crystal & symmetry & system & theory & remark & result & lab value \\
\hline
Sc$_{4}$InY$_{2}$Sb$_{7}$ & R$\bar{3}$m, #166 & P = 4.5 GPa & DFT (r2SCAN) & - & lattice constant a 4.162 Å; lattice constant c 71.76 Å; density 6.131 g/cm³; mean distance to the nearest neighbour 2.928 Å; mean distance from the Sb site to its 6 nearest neighbours 2.949 Å & - \\
C$_{6}$H$_{8}$B$_{2}$O$_{4}$ & P$\bar{1}$, #2 & (010) plane strained biaxially by +2.4% & HSE06+D3 & - & lattice constant a 5.036 Å; lattice constant b 5.132 Å; lattice constant c 7.437 Å; density 1.506 g/cm³; mean distance to the nearest neighbour 1.101 Å; shortest distance from B to its first shell of neighbours 1.364 Å & C6H8B2O4 (P-1): a = 4.989, b = 5.305, c = 7.368 Å (293 K, X-ray diffraction, on the paper's own axes) \\
W4Se5Te3 & Cm & +2.4% uniaxial strain along [010] & r2SCAN+D3(BJ) & - & lattice constant a 27.65 Å; lattice constant b 3.466 Å; lattice constant c 5.818 Å; density 9.179 g/cm³; mean distance to the nearest neighbour 2.572 Å; shortest distance from Te to its first shell of neighbours 2.706 Å & - \\
15R-ZnS & R3m, #160 & [0001] axis strained uniaxially by -0.75% & hybrid DFT (HSE06) & - & lattice constant a 3.846 Å; lattice constant c 46.70 Å; density 4.058 g/cm³; mean distance to the nearest neighbour 2.347 Å; shortest distance from Zn to its first shell of neighbours 2.344 Å; longest distance from Zn to its first shell of neighbours 2.349 Å & unstrained ZnS (15R, R3m): a = 3.82, c = 46.8 Å (hexagonal axes); unstrained ZnS (phase not stated): density 4.11 g/cm³ \\
Fe5Si & P-3m1 & +0.5% biaxial strain in the (0001) plane & DFT (PBEsol) & - & lattice constant a 3.945 Å; lattice constant c 4.796 Å; density 7.894 g/cm³; mean distance to the nearest neighbour 2.397 Å; shortest distance from Fe to its first shell of neighbours 2.397 Å; longest distance from Fe to its first shell of neighbours 2.416 Å & - \\
CdGa$_{4}$Bi$_{4}$Se & R3m, #160 & P = 6 GPa & DFT (r2SCAN) & - & lattice constant a 4.312 Å; lattice constant c 52.68 Å; density 7.671 g/cm³; mean distance to the nearest neighbour 2.594 Å; shortest distance from Se to its first shell of neighbours 2.396 Å; longest distance from Se to its first shell of neighbours 2.641 Å & - \\
PdCu$_{2}$Te$_{6}$ & P$\bar{3}$1m, #162 & (0001) plane strained biaxially by +1% & DFT (r2SCAN) & - & lattice constant a 7.048 Å; lattice constant c 5.085 Å; density 7.584 g/cm³; mean distance to the nearest neighbour 2.715 Å; shortest distance from Cu to its first shell of neighbours 2.720 Å; longest distance from Cu to its first shell of neighbours 2.720 Å & - \\
W$_{6}$Cu$_{7}$ & R$\bar{3}$m, #166 & [1$\bar{1}$00] axis strained uniaxially by +2% & DFT (r2SCAN) & - & lattice constant a 4.857 Å; lattice constant c 25.80 Å; density 14.87 g/cm³; mean distance to the nearest neighbour 2.477 Å; shortest distance from W to its first shell of neighbours 2.428 Å; longest distance from W to its first shell of neighbours 3.084 Å & - \\
PbS & Cmcm, #63 & - & r2SCAN+rVV10 & - & lattice constant a 4.129 Å; lattice constant b 11.73 Å; lattice constant c 4.259 Å; density 7.700 g/cm³; mean distance to the nearest neighbour 2.682 Å & PbS (cubic, Fm-3m): density 7.5 g/cm³ \\
In$_{3}$Y$_{4}$BN$_{8}$ & P3m1, #156 & P = 10 GPa & hybrid DFT (HSE06) & - & lattice constant a 3.542 Å; lattice constant c 21.72 Å; density 5.792 g/cm³; mean distance to the nearest neighbour 2.046 Å; shortest distance from In to its first shell of neighbours 2.100 Å; longest distance from In to its first shell of neighbours 2.337 Å & - \\
TaNbCo$_{4}$Mo$_{2}$ & P$\bar{4}$m2, #115 & (001) plane strained biaxially by +1.5% & DFT (r2SCAN) & - & lattice constant a 4.290 Å; lattice constant c 5.854 Å; density 10.81 g/cm³; mean distance to the nearest neighbour 2.589 Å; shortest distance from Ta to its first shell of neighbours 2.590 Å; longest distance from Ta to its first shell of neighbours 2.606 Å & - \\
Sc$_{3}$S$_{4}$ & Cmmm, #65 & - & DFT (r2SCAN) & - & lattice constant a 7.412 Å; lattice constant b 10.26 Å; lattice constant c 3.684 Å; density 3.120 g/cm³; mean distance to the nearest neighbour 2.574 Å & - \\
Mg$_{3}$Sn$_{4}$GeO$_{8}$ & Pm, #6 & - & rev-vdW-DF2 & - & lattice constant a 6.307 Å; lattice constant b 3.376 Å; lattice constant c 12.20 Å; density 4.792 g/cm³; mean distance to the nearest neighbour 2.041 Å; β of the conventional cell 93.14 ° & - \\
Cs$_{2}$TlAlCl$_{6}$ & Fm$\bar{3}$m, #225 & (111) plane strained biaxially by -1.5% & hybrid DFT (HSE06) & - & lattice constant a 10.82 Å; density 3.726 g/cm³; mean distance to the nearest neighbour 2.699 Å; shortest distance from Cl to its first shell of neighbours 2.333 Å; longest distance from Cl to its first shell of neighbours 2.333 Å; strain normal to the (111) plane 2.240 % & - \\
C$_{2}$H$_{6}$Cl$_{5}$TaTe & Cmc2$_{1}$, #36 & - & r2SCAN+D3(BJ) & - & lattice constant a 8.104 Å; lattice constant b 12.04 Å; lattice constant c 10.78 Å; density 3.258 g/cm³; mean distance to the nearest neighbour 1.651 Å; shortest distance from H to its first shell of neighbours 1.085 Å & a = 8.023, b = 11.998, c = 10.752 Å (100 K, diffraction, on the paper's own axes) \\
Pb$_{4}$GeS$_{5}$ & I4, #79 & - & DFT (r2SCAN) & - & lattice constant a 9.292 Å; lattice constant c 5.950 Å; density 6.863 g/cm³; mean distance to the nearest neighbour 2.778 Å; shortest distance from Pb to its first shell of neighbours 2.924 Å; longest distance from Pb to its first shell of neighbours 3.059 Å & - \\
RhNiPt2Al4 & Imm2 & -1.6% uniaxial strain along [010] & DFT (r2SCAN) & doubtful: the k-mesh, or the interpolation on it, may be too coarse & lattice constant a 5.910 Å; lattice constant c 12.45 Å; shortest distance from Al to its first shell of neighbours 2.553 Å; longest distance from Al to its first shell of neighbours 3.166 Å & - \\
LuAu2 & P6/mmm & +3.6% uniaxial strain along [0001] & DFT (r2SCAN) & - & lattice constant a 4.632 Å; lattice constant c 3.393 Å; density 14.98 g/cm³; mean distance to the nearest neighbour 2.839 Å; shortest distance from Au to its first shell of neighbours 2.674 Å; longest distance from Au to its first shell of neighbours 2.674 Å & - \\
AsF$_{4}$ & P1, #1 & - & r2SCAN+D3(BJ) & - & lattice constant a 4.703 Å; lattice constant b 4.733 Å; lattice constant c 6.744 Å; density 3.681 g/cm³; mean distance to the nearest neighbour 1.740 Å & - \\
ReNiSn & P$\bar{4}$3m, #215 & P = 10 GPa & DFT (r2SCAN) & - & lattice constant a 5.757 Å; density 12.66 g/cm³; mean distance to the nearest neighbour 2.486 Å; shortest distance from Ni to its first shell of neighbours 2.473 Å; longest distance from Ni to its first shell of neighbours 2.513 Å; change in volume -5.303 % & - \\
TiW$_{2}$MoCo$_{8}$ & P3m1, #156 & - & DFT (r2SCAN) & - & lattice constant a 4.711 Å; lattice constant c 7.666 Å; density 11.08 g/cm³; mean distance to the nearest neighbour 2.452 Å & - \\
cubic perovskite SrTaO$_{3}$ & Pm$\bar{3}$m, #221 & - & DFT (r2SCAN) & - & lattice constant a 4.032 Å; density 8.022 g/cm³; mean distance to the nearest neighbour 2.183 Å; shortest distance from Ta to its first shell of neighbours 2.016 Å; longest distance from Ta to its first shell of neighbours 2.016 Å & SrTaO3 (Pm-3m): a = 4.05 Å (film, 74 nm, FFT of cross-sectional TEM image) \\
Sc2Cu6Ge & C2/m & - & DFT (r2SCAN) & - & lattice constant a 8.536 Å; lattice constant b 5.254 Å; lattice constant c 5.834 Å; density 6.994 g/cm³; mean distance to the nearest neighbour 2.446 Å; β of the conventional cell 99.21 ° & - \\
PtNi2Ga & I-4m2 & at 2.5 GPa & DFT (r2SCAN) & - & lattice constant a 3.741 Å; lattice constant c 7.050 Å; density 12.86 g/cm³; mean distance to the nearest neighbour 2.570 Å; shortest distance from Ga to its first shell of neighbours 2.570 Å; longest distance from Ga to its first shell of neighbours 2.646 Å & - \\